First-principles data

crystal	symmetry	case	method	result	experimental value
K3AuO2	Ibam	(112) surface	r2SCAN	surface energy σ 0.3 J/m^2	-
Sr<sub>19</sub>In<sub>2</sub>Sn<sub>19</sub>O<sub>40</sub>	#5	-	HSE06+D3	atomic volume 20 Å³/atom	-
RbNaCaLu<sub>4</sub>O<sub>8</sub>	#36	-	r2SCAN	E<sub>form</sub> -3.3 eV/atom	-
Ba3Ca4H12Cl2	P-6	(0001) surface	r2SCAN	surface energy σ 0.5 J/m^2	-
OsW<sub>7</sub>Sb<sub>16</sub>O<sub>48</sub>	#1	-	r²SCANh	calculated SOC-corrected band gap 1.64 eV; mass per unit volume 6.85 g/cc; energy above the lowest-energy combination of other phases 29 meV/atom	-
Cd<sub>9</sub>Te<sub>7</sub>Se<sub>2</sub>	#115	-	HSE06	calculated E<sub>g</sub> 1.2 eV	-
Bi2MgO6	P-31m	-	r²SCAN+rVV10	atomic volume 14 Å³/atom	-
AlB2-type MgB<sub>2</sub>	-	-	PBEsol	bulk modulus 152 GPa	bulk modulus 142.5 GPa (ceramic, resonant ultrasound spectroscopy)
KAlSe<sub>2</sub>	#140	-	HSE06	calculated smallest valence-to-conduction band separation at the same k-point 3.93 eV; calculated SOC-corrected band gap 3.80 eV; mass per unit volume 3.50 g/cc; energy above the lowest-energy combination of other phases 37 meV/atom	-
UVO<sub>3</sub>(AsO<sub>4</sub>)(SeO<sub>4</sub>)	#2	(001) surface, atoms: as cut	band alignment in G0W0 (on r²SCAN's bands)	ionization energy (G0W0) 9.45 eV; electron affinity χ at the G_0W_0 level 5.78 eV	-
HfAu<sub>3</sub>	#59	-	r2SCAN	net magnetization 0.0 μB/atom	-
Y<sub>2</sub>Co<sub>3</sub>Al<sub>9</sub>(010)	#63	spin-paired calculation	r2SCAN	surface energy σ 1.7 J/m^2	-
TeO<sub>3</sub>	#63	-	r2SCAN	E<sub>form</sub> -0.9 eV/atom	TeO3 (R-3c): formation enthalpy -348 kJ/mol, or -0.902 eV/atom (298 K)
LiCaPtIn	F-43m	-	r2SCAN	E<sub>form</sub> -0.7 eV/atom	-
NbXeF<sub>7</sub>	#14	-	HSE06	calculated smallest valence-to-conduction band separation at the same k-point 5.24 eV	-
Yb<sub>2</sub>Al<sub>47</sub>B<sub>98</sub>	#175	-	r2SCAN	mass per unit volume 3.52 g/cc; cohesion energy 5.37 eV/atom; DOS(E<sub>F</sub>) 0.115 per eV per atom	-
hexagonal NdCo₃Si₂	#191	(11-21)-oriented surface, without spin polarization	r2SCAN	E<sub>vac</sub> − E<sub>F</sub> 4.0 eV	-
V<sub>3</sub>Ni<sub>9</sub>Cu<sub>3</sub>Zn	#11	-	r2SCAN	bulk modulus 212 GPa	-
CdBe3Se4	P21	(20-1) surface	r²SCAN+rVV10	surface energy σ 0.6 J/m^2	-
Ni<sub>37</sub>Os<sub>2</sub>O<sub>40</sub>	#2	-	r²SCAN+U	mass per unit volume 7.17 g/cc; energy above the lowest-energy combination of other phases 76 meV/atom	-
Ti<sub>2</sub>GeO<sub>6</sub>	#87	-	r2SCAN	G-modulus 70 GPa; Young modulus 185 GPa	-
Dy9Y6H4O15F11	Cm	-	r2SCAN	bulk modulus 145 GPa	-
MgHg<sub>2</sub>CdTe<sub>4</sub>	#121	interstitial Ag atom	r²SCAN+rVV10	relaxation volume of one Ag interstitial 17.9 Å³; difference in total cell magnetic moment (with minus without one interstitial Ag atom) 0.00 μ_B	-
TcCd₈Hg₂MgS₁₂	P1	-	r²SCAN+rVV10	E<sub>form</sub> -0.6 eV/atom	-
Mn<sub>2</sub>TiO<sub>6</sub>	#136	-	r²SCAN+U	mass per unit volume 4.85 g/cc; energy above the lowest-energy combination of other phases 15 meV/atom	-
NiMnAl2O6	R3	-	r²SCAN+U	largest local moment 2.59 μ_B; saturation magnetization 0.13 T; ferromagnetic stabilization energy relative to the lowest competing magnetic order -43 meV per magnetic atom	-
LiCaB<sub>9</sub>	#12	-	r2SCAN	G-modulus 81 GPa; Young modulus 206 GPa	-
LiBiO<sub>3</sub>(001)	#12	slab: large	r2SCAN	E<sub>ads</sub> of OH (r2SCAN) 2.81 eV	-
KHf<sub>4</sub>N<sub>5</sub>	#166	-	r²SCAN+rVV10	atomic volume 13 Å³/atom	-
Ti5AlSn3	Pnma	-	r2SCAN	mass per unit volume 6.08 g/cc; cohesion energy 4.45 eV/atom; DOS(E<sub>F</sub>) 0.56 per eV per atom	-
rutile TiO<sub>2</sub>	#136	ion: O, by: vacancy, directions: 1	HSE06 (on a learned potential's structures, which DFT didn't relax again where its forces were small, with any size correction from that potential's own relaxations, and in HSE06's lattice)	HSE06 migration energy for vacancy-mediated O diffusion along the most favorable pathway 1.12 eV	-
Sn(PO<sub>4</sub>)F	#15	-	r2SCAN	net magnetization 0.0 μB/atom	-